DFT-r2SCAN gives VRuSi (F-43m) an electronic density of states near the Fermi level (within about 0.2 eV) of 1.425 states/eV per atom and an avg. Fermi velocity vF of 2.405 10⁵ m/s. DFT-PBEsol predicts that Ga2 Hg2 Mn1 (Fmmm, no. 69) (remark: not the ground state) has an electronic density of states near the Fermi level (within about 0.2 eV) of 0.524 states/eV per atom, a spin polarisation near the Fermi level of -81.54 % and a largest local spin magnetic moment μ_spin of 1.307 μB. DFT-PBEsol gives a sheet of Te2 W1 (+1% in-plane uniaxial strain perpendicular to the shortest lattice vector) an electronic density of states near the Fermi level (within about 0.2 eV) of 0.173 states/eV per atom. RPBE predicts that Co1 Ni2 Pt2 Si4 (P3m1, no. 156) has an electronic density of states near the Fermi level (within about 0.2 eV) of 0.493 states/eV per atom. DFT-r2SCAN predicts that Mo1 N2 Ti1 (P-6m2, no. 187) (ε_biax = -1.5% in the (0001) plane) has an electronic density of states near the Fermi level (within about 0.2 eV) of 0.491 states/eV per atom, a strain energy of 5.669 meV/atom and a mean in-plane stress σ∥ (positive = tensile) of -6.255 GPa. DFT (LDA) gives Ag1 Cu2 Ge1 (Pm, no. 6) (-4.5% [010] uniaxial strain) an electronic density of states near the Fermi level (within about 0.2 eV) of 0.281 states/eV per atom. DFT-PBE predicts that Co1 Pt1 Ru1 Si6 (Imm2, no. 44) (ε_biax = -1% in the (100) plane) has an electronic density of states near the Fermi level (within about 0.2 eV) of 0.350 states/eV per atom, a strain energy of 1.776 meV/atom and a mean in-plane stress σ∥ (positive = tensile) of -1.914 GPa. DFT-PBE gives W6RuPt (P4/mmm) an electronic density of states near the Fermi level (within about 0.2 eV) of 0.915 states/eV per atom. DFT-PBEsol gives Pb1 Pd1 Pt1 Sb1 (P3m1, no. 156) an electronic density of states near the Fermi level (within about 0.2 eV) of 0.484 states/eV per atom and an avg. Fermi velocity vF of 7.293 10⁵ m/s. DFT-PBEsol predicts that Ni3 Pd1 (Fm-3m, no. 225) has an electronic density of states near the Fermi level (within about 0.2 eV) of 1.619 states/eV per atom, an avg. Fermi velocity vF of 2.370 10⁵ m/s, a spin polarisation near the Fermi level of -58.00 % and a largest local spin magnetic moment μ_spin of 0.635 μB. DFT-PBEsol gives Pt3 Sn2 Zn3 (Pmm2, no. 25) (-1.6% [100] uniaxial strain) an electronic density of states near the Fermi level (within about 0.2 eV) of 0.330 states/eV per atom, a strain energy of 0.686 meV/atom and a uniaxial stress σ (positive in tension) of -0.974 GPa. DFT-PBE predicts that Ge1 Hf1 Rh1 (P-62m, no. 189) has an electronic density of states near the Fermi level (within about 0.2 eV) of 0.684 states/eV per atom. DFT-PBEsol predicts that C1 Hf2 N3 Zr2 (P-6m2, no. 187) (with the lattice vectors of Hf2Mo2CN3) has an electronic density of states near the Fermi level (within about 0.2 eV) of 0.342 states/eV per atom. DFT (LDA) predicts that Al1 Ti1 (R-3m, no. 166) has an electronic density of states near the Fermi level (within about 0.2 eV) of 1.120 states/eV per atom and an avg. Fermi velocity vF of 2.819 10⁵ m/s. DFT-PBEsol gives Mo2 Ta2 W1 (C2/m, no. 12) (ε_biax = +0.5% in the (001) plane) an electronic density of states near the Fermi level (within about 0.2 eV) of 0.495 states/eV per atom, a strain energy of 0.841 meV/atom and a mean in-plane stress σ∥ (positive = tensile) of 1.723 GPa. DFT-PBEsol gives As2 Mn2 Sr1 (P-3m1, no. 164) (ε_biax = +2% in the (0001) plane) (remark: not the ground state) an electronic density of states near the Fermi level (within about 0.2 eV) of 0.842 states/eV per atom, a spin polarisation near the Fermi level of -29.61 %, a largest local spin magnetic moment μ_spin of 2.537 μB, a strain energy of 5.305 meV/atom and a mean in-plane stress σ∥ (positive = tensile) of 2.208 GPa. When unstrained As2 Mn2 Sr1 (trigonal CaAl2Si2-type, P-3m1) is measured, the ordered moment is 3.6 μB (for Mn, neutron diffraction). revPBE gives In1 O4 Sb3 Te2 (Amm2, no. 38) (pressure: 8 GPa) an electronic density of states near the Fermi level (within about 0.2 eV) of 0.114 states/eV per atom. SCAN predicts that Hf1 N3 Ti1 Zr1 (P3m1, no. 156) has an electronic density of states near the Fermi level (within about 0.2 eV) of 0.332 states/eV per atom. DFT-PBE gives Hf1 Nb1 Si4 Ti2 (Pmmm, no. 47) ((001) plane strained biaxially by +2.4%, remaining dimensions unchanged) an electronic density of states near the Fermi level (within about 0.2 eV) of 0.610 states/eV per atom, a strain energy of 14.52 meV/atom and a mean in-plane stress σ∥ (positive = tensile) of 5.842 GPa. r²SCAN+rVV10 gives Re2 S1 Se3 (P3m1, no. 156) an electronic density of states near the Fermi level (within about 0.2 eV) of 0.712 states/eV per atom. DFT-PBE gives Na1 Pt4 Sb2 (R-3m, no. 166) (with the lattice vectors of NaCu4Sb2) an electronic density of states near the Fermi level (within about 0.2 eV) of 0.588 states/eV per atom. DFT-r2SCAN gives Al6 Cu1 Pt2 (P-3m1, no. 164) (pressure: 6 GPa) an electronic density of states near the Fermi level (within about 0.2 eV) of 0.320 states/eV per atom. DFT (LDA) gives Hf1 N2 V1 (P-6m2, no. 187) (with the lattice vectors of HfNbN2) an electronic density of states near the Fermi level (within about 0.2 eV) of 0.470 states/eV per atom and an avg. Fermi velocity vF of 3.018 10⁵ m/s. DFT-PBEsol predicts that Cu2As (P4/nmm) has an electronic density of states near the Fermi level (within about 0.2 eV) of 0.324 states/eV per atom.